[DFT-r2SCAN] SrLaAuSTe2 (space group Cmcm), +0.8% biaxial strain in the (001) plane: lowest optical phonon at the zone centre (negative if imaginary) = -32.78 cm⁻¹
[PET-OMat-S+D3(BJ) (machine-learned potential)] Mn2CoAl (space group F-43m), +3% biaxial strain in the (110) plane: lowest optical phonon at the zone centre (negative if imaginary) = 213.4 cm⁻¹
[DFT-PBEsol] NaPSSe2 (space group Immm): lowest optical phonon at the zone centre (negative if imaginary) = -59.63 cm⁻¹
[DFT-HSE06] Fe7Mn (space group Im-3m): lowest optical phonon at the zone centre (negative if imaginary) = 98.52 cm⁻¹
[Stillinger-Weber (force field)] zinc monosulfide (ZnS) (space group P3m1), +2% biaxial strain in the (10-10) plane, other dimensions held: lowest optical phonon at the zone centre (negative if imaginary) = 24.29 cm⁻¹
[DFT-r2SCAN] EuIrGe2 (space group R-3m) (remark: doubtful: differences from other cells or methods may come from unequal k-meshes, smearings or other settings): lowest optical phonon at the zone centre (negative if imaginary) = 77.38 cm⁻¹
[DFT-r2SCAN] TiCr5 (space group C2/m), -0.8% biaxial strain in the (010) plane: lowest optical phonon at the zone centre (negative if imaginary) = 216.5 cm⁻¹
[DFT-PBEsol] HfTiNb6 (space group Cmmm): lowest optical phonon at the zone centre (negative if imaginary) = 63.18 cm⁻¹
[DFT-r2SCAN] PbFBr (space group P4/nmm): lowest optical phonon at the zone centre (negative if imaginary) = 37.77 cm⁻¹
[PET-MAD-S 1.6+D3(BJ) (machine-learned potential)] Ra2MgCaSe4 (space group P2/m): lowest optical phonon at the zone centre (negative if imaginary) = 46.55 cm⁻¹
[MACE-MPA-0 (machine-learned potential)] Ba2Zn3S5 (space group Cmmm): lowest optical phonon at the zone centre (negative if imaginary) = -29.69 cm⁻¹
[DFT-PBEsol] HfTi2Os3Al6 (space group Imm2): lowest optical phonon at the zone centre (negative if imaginary) = 68.80 cm⁻¹
[PET-OMat-S (machine-learned potential)] Sn3S2BrCl (space group Cm): lowest optical phonon at the zone centre (negative if imaginary) = 24.34 cm⁻¹
[MACE-MPA-0 (machine-learned potential)] Ta3NbAs4O4 (space group P1): lowest optical phonon at the zone centre (negative if imaginary) = 65.96 cm⁻¹
[N12] CsRb2KH4 (space group P4/mmm), -4.5% biaxial strain in the (001) plane, other dimensions held: lowest optical phonon at the zone centre (negative if imaginary) = 23.89 cm⁻¹
[DFT-r2SCAN] TaRuRh2 (space group P4/mmm): lowest optical phonon at the zone centre (negative if imaginary) = 129.1 cm⁻¹
[DFT-r2SCAN] Sr3Bi2O8 (space group R-3m), on the lattice of Sr3V2O8: lowest optical phonon at the zone centre (negative if imaginary) = -181.2 cm⁻¹, mean electronic relative permittivity = 4.322, long-wavelength refractive index (mean over directions) = 2.079
[PET-OMat-S (machine-learned potential)] AuZn5 (space group P-62m): lowest optical phonon at the zone centre (negative if imaginary) = 52.20 cm⁻¹
[DFT-PBEsol] wurtzite GaN (space group P63mc), +4.5% shear strain between [0001] and [1-100]: lowest optical phonon at the zone centre (negative if imaginary) = 137.3 cm⁻¹, mean lattice thermal conductivity at 300 K = 207.2 W/(m K), lattice thermal conductivity across the c axis at 300 K = 209.9 W/(m K), lattice thermal conductivity along the c axis at 300 K = 201.7 W/(m K), mean lattice thermal conductivity at 300 K with a single isotope of each element = 280.0 W/(m K) [experiment: GaN (P63mc): thermal conductivity 200 W/(m K) (single crystal, 1e+18 carriers per cm³, in the basal plane, 298 K, n-type, laser flash); unstrained GaN (P63mc): thermal conductivity 230 W/(m K) (295 K), thermal conductivity 200 W/(m K) (along c)]
[MACE-MPA-0 (machine-learned potential)] wolfram (W) (space group Pm-3n), -2.4% biaxial strain in the (110) plane: lowest optical phonon at the zone centre (negative if imaginary) = 86.83 cm⁻¹
[PBEsol+D3(BJ)] H5NCl2 (space group Imm2): lowest optical phonon at the zone centre (negative if imaginary) = 90.00 cm⁻¹
[DFT-PBEsol] InGa2Sb3 (space group P63mc): lowest optical phonon at the zone centre (negative if imaginary) = 24.66 cm⁻¹, mean lattice thermal conductivity at 300 K = 9.759 W/(m K), lattice thermal conductivity across the c axis at 300 K = 10.70 W/(m K), mean lattice thermal conductivity at 300 K with a single isotope of each element = 9.870 W/(m K)
[DFT-r2SCAN] La3ZnIn2 (space group P4/mmm), +0.75% biaxial strain in the (001) plane: lowest optical phonon at the zone centre (negative if imaginary) = 59.16 cm⁻¹
[PET-OMat-S (machine-learned potential)] TaCo2P2 (space group P-3m1): lowest optical phonon at the zone centre (negative if imaginary) = 134.7 cm⁻¹